Computed values

hexagonal niobium sulfide (NbS) in P-6m2, +1% (10-10) biaxial strain; r2SCAN meta-GGA; volume per atom: 16 Å^3/atom; vs experiment: unstrained NbS (P-6m2): volume = 15.55 Å³/atom (diffraction)
TaNbNi in Cmmm; N12; volume per atom: 15 Å^3/atom
orthorhombic Sr-Cd-In compound SrCdIn in Imm2; N12; volume per atom: 29 Å^3/atom
monoclinic BaAg₂GeS₂Te₂ in C2; DFT (PBEsol); volume per atom: 27 Å^3/atom
Pt2Mo-type MoNi₂ in Immm; PET-OMAD-S (machine-learned potential); volume per atom: 12 Å^3/atom
Ag2Ni3As in R-3m; r2SCAN meta-GGA; volume per atom: 13 Å^3/atom
tetragonal Cs₂MgI₂Cl₂ in I4/mmm, -0.75% [100] uniaxial strain; r2SCAN meta-GGA; volume per atom: 37 Å^3/atom
monoclinic CsBeBrCl₂ in Cc, +2.4% [100] uniaxial strain; r2SCAN+D3(BJ); volume per atom: 30 Å^3/atom
orthorhombic lanthanum silver telluride (LaAgTe₂) in P2₁2₁2₁; DFT (PBEsol); volume per atom: 31 Å^3/atom
monoclinic ordered Cs₀.₅K₀.₅CdAs₀.₂₅P₀.₇₅ in Cm, at p = 2 GPa; CHGNet 0.3.0 (machine-learned potential); volume per atom: 29 Å^3/atom
tetragonal ordered In₀.₅Ga₀.₂₅Al₀.₂₅As in P-4m2; DFT (PBEsol); volume per atom: 25 Å^3/atom
GaAl6P7 in R3m; DFT-LDA; volume per atom: 20 Å^3/atom